MACE-MPA-0 (machine-learned potential) predicts that Sb (P63/mmc) has an average volume per atom of 27 Å³/atom. When Sb (P63/mmc) is measured, the volume is 25.11 Å³/atom (diffraction).

GGA-PBE gives Ti3Nb (Imm2) (-3% biaxial strain in the (100) plane) an average volume per atom of 17 Å³/atom.

r2SCAN meta-GGA gives Hf4C3N (Pm-3m) an average volume per atom of 12 Å³/atom.

vdW-DF gives RhCo (P-6m2) an average volume per atom of 13 Å³/atom.

GGA-PBE gives Li2Mn3SbO8 (C2/m) an average volume per atom of 11 Å³/atom.

GGA-PBE gives CoCu3 (Pmmm) (+2% biaxial strain in the (001) plane) an average volume per atom of 12 Å³/atom.

MS2 gives NaLaTi2O6 (I-42m) (+1.2% biaxial strain in the (001) plane) an average volume per atom of 12 Å³/atom.

SevenNet-0 (machine-learned potential) predicts that SnHfSi2O8 (C2) has an average volume per atom of 21 Å³/atom.

PET-OMat-S (machine-learned potential) predicts that MnCo4Ni3 (P-4m2) has an average volume per atom of 11 Å³/atom.

GGA-PBEsol gives NaLiTi2O4 (C2/m) (-1% biaxial strain in the (001) plane) an average volume per atom of 10 Å³/atom.

DFT-LDA predicts that Zr2GeSiO8 (I-4) (-1% uniaxial strain along [100]) has an average volume per atom of 10 Å³/atom.

PET-MAD-S 1.6 (machine-learned potential) predicts that TiWVC2 (R3m) (+1.2% biaxial strain in the (0001) plane) has an average volume per atom of 11 Å³/atom.

PET-MAD-S 1.6 (machine-learned potential) gives LaOs4Bi12 (Im-3) an average volume per atom of 27 Å³/atom.

BLYP predicts that rock salt InN (Fm-3m) has an average volume per atom of 14 Å³/atom. Experimentally, InN (P63mc) has a volume of 15.39 Å³/atom (diffraction).

r2SCAN meta-GGA predicts that CaLiBi (P4/nmm) has an average volume per atom of 27 Å³/atom.

rev-vdW-DF2 gives HfNbTi2O8 (Pmmm) (at 16 GPa) an average volume per atom of 11 Å³/atom.

SevenNet-l3i5 (machine-learned potential) gives Ag4In4Se7S (R3m) an average volume per atom of 23 Å³/atom.

GGA-PBEsol gives Ba2SrTi3O9 (P4mm) (+1.6% biaxial strain in the (001) plane) an average volume per atom of 13 Å³/atom.

GGA-PBEsol predicts that Ag3Cu3Sn2 (Pm) has an average volume per atom of 16 Å³/atom.

GGA-PBE gives Mn3Fe3GaGe (P4mm) (+1.5% biaxial strain in the (001) plane) an average volume per atom of 12 Å³/atom.

SevenNet-0 (machine-learned potential) gives LaTiO3 (P-3m1) (at 5 GPa) an average volume per atom of 13 Å³/atom. When LaTiO3 (Pm-3m) at ambient pressure is measured, the volume is 12.05 Å³/atom (diffraction).

GGA-PBEsol gives BaZrO3 (P63/mmc) an average volume per atom of 15 Å³/atom. Measurements on BaZrO3 (Pm-3m) find a volume of 14.73 Å³/atom (diffraction).

GGA-PBE predicts that Cu2S (Fm-3m) has an average volume per atom of 15 Å³/atom. Measurements on Cu2S (P43212) find a volume of 15.02 Å³/atom (diffraction).

MACE-MPA-0+D3(BJ) (machine-learned potential) predicts that Ga4Se3S (P3m1) has an average volume per atom of 24 Å³/atom.